First-principles data

According to SCAN0, Si substituting for As in BaCaAs2 [P-6m2] (1 in 16) (remark: doubtful) has a calculated maximum bandgap in the neighbourhood of the Fermi energy of 0.621 eV and a calculated energy gap between occupied and unoccupied states of 0.621 eV.
According to r2SCAN0, trigonal HgZn2SeTe2 [No. 156] has a calculated maximum bandgap in the neighbourhood of the Fermi energy of 1.337 eV and a calculated energy gap between occupied and unoccupied states of 1.337 eV.
According to r²SCAN, S incorporated on the O sublattice (site 1 of 3) in brownmillerite-type Sr2In2O5 (sublattice concentration 1/20) has a calculated maximum bandgap in the neighbourhood of the Fermi energy of 1.528 eV and a calculated energy gap between occupied and unoccupied states of 1.528 eV.
At the HSE level, a neutral O vacancy in hexagonal SrBi2O6 [No. 193] (36-atom simulation cell) shows a calculated maximum bandgap in the neighbourhood of the Fermi energy of 1.126 eV and a calculated energy gap between occupied and unoccupied states of 1.126 eV. In experiments on undoped SrBi2O6 (P-31m), the optical gap is 1.93 eV (diffuse reflectance).
According to HISS, a neutral Cl vacancy (site 2 of 2) in rhombohedral KNa2LaCl6 [No. 146] (30-atom simulation cell) has a calculated maximum bandgap in the neighbourhood of the Fermi energy of 5.251 eV, a calculated energy gap between occupied and unoccupied states of 1.031 eV, a total magnetic moment per cell of 1 Bohr magnetons and a maximum local spin moment of 0.166 Bohr magnetons.
At the r²SCAN level, P incorporated on the Sb sublattice in trigonal GaAl5As5Sb [No. 156] (sublattice concentration 1/4) shows a calculated maximum bandgap in the neighbourhood of the Fermi energy of 0.964 eV and a calculated energy gap between occupied and unoccupied states of 0.964 eV.
At the r²SCAN level, orthorhombic aluminum niobate [No. 18] shows a calculated maximum bandgap in the neighbourhood of the Fermi energy of 2.713 eV and a calculated energy gap between occupied and unoccupied states of 2.713 eV.
According to LDA, orthorhombic Cs2AgNbSe4 [No. 70] has a calculated maximum bandgap in the neighbourhood of the Fermi energy of 1.805 eV and a calculated energy gap between occupied and unoccupied states of 1.805 eV.
According to HSE, BaHgSe2 [Pmc21] has a calculated maximum bandgap in the neighbourhood of the Fermi energy of 1.616 eV and a calculated energy gap between occupied and unoccupied states of 1.616 eV. As measured, it has a band gap of 1.56 eV (optical diffuse reflectance spectroscopy).
At the LDA level, Cu incorporated on the Mg sublattice (site 2 of 2) in triclinic ordered Mg0.4Cd0.4Hg0.2S [No. 1] (sublattice concentration 1/6) shows a calculated maximum bandgap in the neighbourhood of the Fermi energy of 1.027 eV and a calculated energy gap between occupied and unoccupied states of 0.000 eV.
At the DD-RSH-CAM level, Mo substituting for Cd in zinc-blende CdS [F-43m] (1 in 16) shows a calculated maximum bandgap in the neighbourhood of the Fermi energy of 2.002 eV and a calculated energy gap between occupied and unoccupied states of 0.589 eV. In experiments on undoped CdS (sphalerite, F-43m), the band gap is 2.4 eV.
According to GGA-PBEsol, a neutral Bi vacancy (site 2 of 2) in Bi2Se3 [P-1] (30-atom cell) has a calculated maximum bandgap in the neighbourhood of the Fermi energy of 0.914 eV and a calculated energy gap between occupied and unoccupied states of 0.000 eV. In experiments on undoped Bi2Se3 (tetradymite, R-3m), the band gap is 0.27 eV (298 K).
At the r²SCAN level, a neutral O vacancy (site 1 of 4) in monoclinic ordered Mg0.125Zn0.875O [No. 12] (48-atom simulation cell) shows a calculated maximum bandgap in the neighbourhood of the Fermi energy of 1.426 eV and a calculated energy gap between occupied and unoccupied states of 1.426 eV.
According to mBEEF, orthorhombic ordered PbSe0.375Te0.625 [No. 25] has a calculated maximum bandgap in the neighbourhood of the Fermi energy of 0.695 eV and a calculated energy gap between occupied and unoccupied states of 0.695 eV.
According to HSE, a neutral Sc antisite on the Ga site in trigonal Sc3GaAl2N6 [No. 164] (48-atom simulation cell) has a calculated maximum bandgap in the neighbourhood of the Fermi energy of 1.954 eV and a calculated energy gap between occupied and unoccupied states of 1.954 eV.
According to HSE, Fe3Nb3SO11 [P1] (middle pair) (remark: not the ground state) has a calculated maximum bandgap in the neighbourhood of the Fermi energy of 1.402 eV, a calculated energy gap between occupied and unoccupied states of 1.402 eV and a maximum local spin moment of 4.147 Bohr magnetons.